Calculated properties

PBEsol predicts that NiAs-type palladium monotelluride has a lattice parameter a of 4.177 Å and a lattice parameter c of 5.623 Å. In experiments on it, a = 4.152, c = 5.67 Å (NiAs type).

PBEsol predicts that an As-on-S substitution ($\mathrm{As_{S}}$) (site 3 of 6) in 18R-zinc sulfide (dopant: As, 16.7%) has a lattice parameter a of 3.769 Å, a lattice parameter c of 57.39 Å, a mean dopant-site bond length (CN = 4) of 2.449 Å and a lattice volume change on a per-atom basis of 1.933 %.

r2SCAN predicts that SnGe (P3m1) has a lattice parameter a of 4.319 Å and a lattice parameter c of 14.31 Å.

r2SCAN gives a Pb-on-Li substitution ($\mathrm{Pb_{Li}}$) in chalcopyrite lithium indium telluride (1 out of 8) a lattice parameter a of 6.579 Å, a lattice parameter c of 12.88 Å, a mean dopant-site bond length (CN = 4) of 3.121 Å and a lattice volume change on a per-atom basis of 4.282 %.

PBEsol predicts that ZnTe (zinc telluride) (F-43m) has a lattice parameter a of 6.068 Å, a density ρ of 5.738 g cm⁻³, an average distance from each atom to its closest neighbor of 2.627 Å and an average bond length from Zn to its 4 closest atoms of 2.627 Å. Experiment gives it a = 6.088 Å and a density of 5.7 g/cm³ (300 K).

r2SCAN gives a Ca-on-K substitution ($\mathrm{Ca_{K}}$) in orthorhombic KCNS (dopant: Ca, 12.5%) a lattice parameter a of 6.617 Å, a length of lattice vector b of 6.554 Å, a lattice parameter c of 7.436 Å, a mean dopant-site bond length (CN = 4) of 2.514 Å and a lattice volume change on a per-atom basis of -3.496 %.

PBE+D3(BJ) predicts that a Ti-on-vanadium substitution ($\mathrm{Ti_{V}}$) in SbVS$_{4}$ (P-6m2) (1 out of 4) has a lattice parameter a of 3.376 Å, a lattice parameter c of 11.80 Å, a mean dopant-site bond length (CN = 6) of 2.458 Å and a lattice volume change on a per-atom basis of 0.892 %.

PBEsol predicts that a P-on-Ge substitution ($\mathrm{P_{Ge}}$) in GeSi$_{7}$ (P-42m) ((001)-oriented, in-plane biaxial strain of -2.25%, 1 of 4 sites doped) has a lattice parameter a of 5.335 Å, a lattice parameter c of 5.553 Å, a mean dopant-site bond length (CN = 4) of 2.316 Å and a lattice volume change on a per-atom basis of -0.376 %.

PBE gives wurtzite gallium nitride (P6$_{3}$mc) a lattice parameter a of 3.219 Å, a lattice parameter c of 5.245 Å, a density ρ of 5.906 g cm⁻³, an average distance from each atom to its closest neighbor of 1.968 Å and an average bond length from Ga to its 4 closest atoms of 1.970 Å. In experiments on it, a = 3.19, c = 5.177 Å (hexagonal, polycrystal, powder X-ray diffraction) and the density is 6.1 g/cm³ (hexagonal, 293 K).

PBEsol gives a Pb-on-Al substitution ($\mathrm{Pb_{Al}}$) in GaAlO$_{3}$ (R3c) (1 out of 8) a lattice parameter a of 4.975 Å, a lattice parameter c of 13.39 Å, a mean dopant-site bond length (CN = 6) of 2.243 Å and a lattice volume change on a per-atom basis of 4.978 %.

PBEsol gives a Ga-on-Si substitution ($\mathrm{Ga_{Si}}$) (next to 6 Ti) in TaTi$_{2}$C$_{2}$Si (P3m1) (dopant: Ga, 25%) a lattice parameter a of 3.082 Å, a lattice parameter c of 17.75 Å, a mean dopant-site bond length (CN = 6) of 2.785 Å and a lattice volume change on a per-atom basis of 0.956 %.

PBE gives a Sr-on-K substitution ($\mathrm{Sr_{K}}$) (site 1 of 4) in K$_{6}$BiSbS$_{8}$ (Cm) (dopant: Sr, 16.7%) a lattice parameter a of 11.28 Å, a length of lattice vector b of 11.27 Å, a lattice parameter c of 7.664 Å, a mean dopant-site bond length (CN = 13) of 3.629 Å and a lattice volume change on a per-atom basis of -2.026 %.

r2SCAN predicts that a Si-on-Sb substitution ($\mathrm{Si_{Sb}}$) (site 2 of 2) in a sheet of BiSb$_{3}$O$_{4}$Br$_{4}$ (1 out of 6) has a lattice parameter a of 5.447 Å, an out-of-plane distance between the outermost atoms of 5.753 Å, a mean dopant-site bond length (CN = 4) of 1.709 Å and a relative variation of the area per atom of 1.203 %.

PBE gives a Ga-on-Sn substitution ($\mathrm{Ga_{Sn}}$) in SnSi$_{4}$C$_{5}$ (P3m1) (1 out of 7) a lattice parameter a of 3.178 Å, a lattice parameter c of 13.13 Å, a mean dopant-site bond length (CN = 4) of 2.002 Å and a lattice volume change on a per-atom basis of -1.019 %.

PBEsol predicts that Si substituting for B in AlBN2 (P3m1) (under -1% of biaxial strain in the (0001) plane, 1 in 9) has a lattice parameter a of 2.823 Å, a lattice parameter c of 4.740 Å, a mean dopant-site bond length (CN = 4) of 1.826 Å and a lattice volume change on a per-atom basis of 1.240 %.

PBE gives tetragonal rutile vanadium dioxide a lattice parameter a of 4.580 Å, a lattice parameter c of 2.839 Å, a density ρ of 4.626 g cm⁻³, an average distance from each atom to its closest neighbor of 1.922 Å and a separation of the closest pair of atoms of 1.922 Å. Experiment gives it a = 4.55, c = 2.86 Å (R) and a density of 4.65 g/cm³ (tetragonal, theoretical density).

PBE predicts that PbSiC$_{2}$ (P3m1) has a lattice parameter a of 3.407 Å, a lattice parameter c of 5.710 Å, a density ρ of 7.503 g cm⁻³, an average distance from each atom to its closest neighbor of 1.987 Å and an average bond length from Si to its 4 closest atoms of 1.996 Å.

r2SCAN predicts that a Hf-on-Nb substitution ($\mathrm{Hf_{Nb}}$) (site 5 of 6) in TiNb$_{3}$C$_{2}$N$_{2}$ (P3m1) (dopant: Hf, 5.56%) has a lattice parameter a of 3.003 Å, a lattice parameter c of 22.60 Å, a mean dopant-site bond length (CN = 6) of 2.285 Å and a lattice volume change on a per-atom basis of 0.419 %.

PBE gives tetragonal lithium indium oxide a lattice parameter a of 4.375 Å and a lattice parameter c of 9.521 Å. When it is measured, a = 4.312, c = 9.342 Å (single crystal, diffraction).

LDA gives Mn substituting for Ta in TaMoC2 (P-6m2) (1 in 9) a lattice parameter a of 2.912 Å, a lattice parameter c of 5.610 Å, a mean dopant-site bond length (CN = 6) of 2.166 Å and a lattice volume change on a per-atom basis of -1.684 %.

PBE gives a Mg-on-Ga substitution ($\mathrm{Mg_{Ga}}$) in Al$_{3}$Ga$_{2}$N$_{5}$ (R-3m) (dopant: Mg, 16.7%) a lattice parameter a of 2.935 Å, a lattice parameter c of 36.14 Å, a mean dopant-site bond length (CN = 6) of 2.165 Å and a lattice volume change on a per-atom basis of 0.382 %.

PBEsol gives Se substituting for S (next to 1 Nb and 2 Ta) in a sheet of Ta3NbS8 (1 in 24) a lattice parameter a of 6.609 Å, an out-of-plane distance between the outermost atoms of 3.325 Å, a mean dopant-site bond length (CN = 3) of 2.591 Å and a relative variation of the area per atom of 0.287 %.

PBEsol predicts that MnPd (P4/mmm) has a lattice parameter a of 2.778 Å and a lattice parameter c of 3.631 Å. In the lab, MnPd (P4/mmm) shows a = 2.877, c = 3.585 Å (diffraction).

PBEsol predicts that rocksalt hafnium nitride (Fm-3m) has a lattice parameter a of 4.497 Å. Measurements on it find a = 4.525 Å (rock-salt).